First-principles data

rhombohedral FrCrF$_{6}$ in R-3m, non-spin-polarized by PBEsol => atomic volume 18.0 Å^3/atom
hexagonal CaCdSn in P6$_{3}$/mmc by HSE06 => theoretical band gap 0.00 eV
cubic Sc$_{6}$In$_{2}$N in Fm-3m by PBEsol => DOS within ~0.2 eV of E$_{F}$ 0.885 states/eV per atom, polycrystalline shear modulus in the Voigt-Reuss-Hill approximation 54.44 GPa, E$_{VRH}$ 133.5 GPa, elastic stiffness coefficient c$_{11}$ 134.5 GPa, elastic stiffness coefficient c$_{12}$ 54.68 GPa, elastic stiffness coefficient c$_{44}$ 67.04 GPa
TaPtSe3Te in Cm by rev-vdW-DF2 => DOS within ~0.2 eV of E$_{F}$ 0.574 states/eV per atom
tetragonal CaLaSe$_{2}$ in P4/mmm, -0.75% equibiaxial strain in (001) by r²SCAN => DOS within ~0.2 eV of E$_{F}$ 0.341 states/eV per atom, average electron speed at the Fermi level 7.117 10⁵ m/s, E$_{strain}$ 1.607 meV per atom, average in-plane stress (tensile positive) -1.287 GPa
orthorhombic In$_{3}$Ga$_{5}$P$_{5}$As$_{3}$ in Pmm2 by MACE-MPA-0 (machine-learned potential) => bulk modulus B$_{0}$ 69 GPa
orthorhombic Ti$_{5}$Ni$_{6}$Cu in Immm by MACE-MPA-0 (machine-learned potential) => bulk modulus B$_{0}$ 140 GPa
trigonal SrBi$_{2}$O$_{6}$ in P-31m by PBEsol => strong-absorption onset (α = 10 μm⁻¹) 2.461 eV, reflectance (589 nm) 20.08 %, refractive index at 589 nm 2.593, refractive index at 193 nm 2.342, imaginary refractive index (193 nm) 0.670
orthorhombic SrHgGeSe$_{4}$ in Ama2, pressure: 2 GPa by LDA => theoretical min. direct gap 0.959 eV [measured: SrHgGeSe4 (Ama2) at ambient pressure: band gap 2.42 eV (powder)]
hexagonal YGaGe in P6$_{3}$/mmc by AM05 (remark: doubtful: it includes the strain energy of another functional's geometry) => E$_{f}$ -0.66 eV per atom
tetragonal NaClF in I4/mmm, -0.8% equibiaxial strain in (110) by PBEsol+D3(BJ) => conduction-band effective mass 0.97 m₀
rhombohedral Mg$_{4}$Pt$_{2}$Ag in R-3m, -1.6% equibiaxial strain in (0001) by HSE06 => DOS within ~0.2 eV of E$_{F}$ 0.280 states/eV per atom